DFT results

We ran SevenNet-0 (machine-learned potential) on WFe2Al (Fm-3m, No. 225) (remark: not the ground state; without LO-TO splitting) and found that its highest optical phonon frequency at Γ is 321 cm-1.

We ran r2SCAN on ordered Si0.75Sn0.25 (Cm, No. 8) and found that its DOS within ~0.2 eV of EF is 0.396 states/eV per atom.

We ran PBEsol on Ca3Cu2O4Cl2 (I4/mmm, No. 139) and found that its V/N is 14.0 Å³ per atom.

When K2Be2AsSb (P-6m2, No. 187) is calculated with LDA, the hole effective mass (harmonic mean over directions) is 0.333 mₑ.

When Ga3AlN2As2 (Cm, No. 8) is calculated with PBEsol, the average distance from the N site to its 4 nearest neighbors is 2.074 angstrom.

When In4P2AsSb (Cm) is calculated with PET-MAD-S 1.6 (machine-learned potential), the θD^el is 238.8 K.

We ran PBE+D3(BJ) on Al6P3As2Sb (C2) (+3.6% shear strain between [010] and [001]) and found that its hole effective mass (harmonic mean over directions) is 0.279 mₑ.

When MgCu2GeTe4 (I-4, No. 82) is calculated with PET-OMat-S (machine-learned potential), the formation energy is -0.27 eV atom⁻¹.

We ran PBE on a 2D sheet of ordered In0.5Ga0.5Se (in-plane εxx = εyy = +0.75%) (remark: doubtful) and found that its E_vac − E_CBM is 4.68 eV.

When Al3As2Sb (Imm2) (+3.38% shear strain between [100] and [001]) is calculated with PBE, the average nearest-neighbor distance is 2.512 angstrom, the distance from arsenic to the closest atom in its first coordination shell is 2.487 angstrom and the maximum distance from As to its first-shell neighbors is 2.531 angstrom.

We ran PBE on a 2D sheet of Ca2FeO3Cl (in-plane εxx = εyy = +1%) (remark: doubtful) and found that its elastic strain energy is 1.588 meV/atom.

We ran LAK on a 2D sheet of ordered Sn0.5Ge0.5Se2 and found that its E_vac − E_CBM is 5.32 eV.

We ran revPBE on Y2InGaO6 (P-6m2, No. 187) (under 6 GPa) and found that its V/N is 13.4 Å³ per atom.

We ran PBE on HfN (P63/mmc) and found that its DOS within ~0.2 eV of EF is 0.256 states/eV per atom and its ⟨vF⟩ is 4.995 10⁵ m/s.

We ran PET-OMAD-S (machine-learned potential) on L12 Pd3Au (+2% equibiaxial strain in (110)) and found that its lowest q = 0 optical phonon frequency ν_opt (minus sign if imaginary) is 120.1 cm-1.

We ran HSE06@PBE on BaSnS2 (P21/c, No. 14) and found that its calculated E_gap is 2.33 eV. In the lab, it shows a band gap of 2.4 eV (monoclinic).

When Li8CoO6 (P63cm, No. 185) (+2% uniaxial deformation along [0001]) is calculated with PBE, the V/N is 9.6 Å³ per atom.

We ran EAM (force field) on Fe2CoCu (Cmmm, No. 65) (remark: without LO-TO splitting) and found that its highest optical phonon frequency at Γ is 285 cm-1.

We ran WC on ordered Al0.75In0.25N (Amm2, No. 38) (ordered Imm2 structure) (remark: doubtful: it includes the strain energy of another functional's geometry) and found that its relative energy vs. P-43m ordering is 21.70 meV/atom.

When LaCu2AlO4 (C2/m) (at 5 GPa) is calculated with SevenNet-l3i5+D3(BJ) (machine-learned potential), the V/N is 13.0 Å³ per atom.

When CuPt-ordered Ga0.5Al0.5As is calculated with PBE0@PBE, the calculated E_gap is 2.30 eV.

We ran PET-OMat-S (machine-learned potential) on TaNbO5 (P21/m, No. 11) (under +3.38% shear between [100] and [010]) and found that its elastic strain energy is 2.708 meV/atom and its shear stress τ is 1.773 GPa.

We ran r2SCAN on Al2MoO6 (P42/mnm, No. 136) (remark: without LO-TO splitting) and found that its highest optical phonon frequency at Γ is 873 cm-1.

We ran LDA+SOC on fluorite-type cobalt disilicide and found that its V/N is 12.2 Å³ per atom. When it is measured, the volume is 12.87 Å³/atom (diffraction).

We ran revPBE+D3(BJ) on cubic perovskite lanthanum aluminum oxide (-1% equibiaxial strain in (001)) and found that its elastic strain energy is 2.686 meV/atom and its average of the two in-plane principal stresses (tension taken as positive) is -4.065 GPa.

We ran SevenNet-l3i5 (machine-learned potential) on half-Heusler LuNiBi (F-43m) and found that its lowest q = 0 optical phonon frequency ν_opt (minus sign if imaginary) is 111.3 cm-1.

We ran PBE0@PBE on h-boron nitride (P63/mmc, No. 194) and found that its calculated smallest direct gap is 5.519 eV. As measured, BN (hexagonal layered, P63/mmc) has a smallest direct gap of 6.36 eV (film, 300 K, photocurrent excitation spectroscopy).

We ran r²SCAN+SOC on HfMoN2 (P-6m2, No. 187) and found that its DOS within ~0.2 eV of EF is 0.399 states/eV per atom and its ⟨vF⟩ is 4.693 10⁵ m/s.

When MnFe3 (Pmm2, No. 25) (+0.8% equibiaxial strain in (010)) is calculated with PBE, the DOS within ~0.2 eV of EF is 1.188 states/eV per atom, the ⟨vF⟩ is 2.873 10⁵ m/s, the elastic strain energy is 2.522 meV/atom and the average of the two in-plane principal stresses (tension taken as positive) is 4.868 GPa.

When lanthanum orthoniobate (P-4m2, No. 115) (at the lattice parameters of YNbO4) is calculated with PBE, the CBM effective mass is 0.78 mₑ.

When beta-trisilicon tetranitride (P63/m, No. 176) (+2% equibiaxial strain in (0001)) is calculated with HSE06@PBE, the calculated E_gap is 5.74 eV. When unstrained Si3N4 (amorphous) is measured, the band gap is 5.0 eV (approximate value).

We ran SevenNet-l3i5 (machine-learned potential) on ScBi2FeO6 (R3) and found that its bulk elastic modulus is 104 GPa.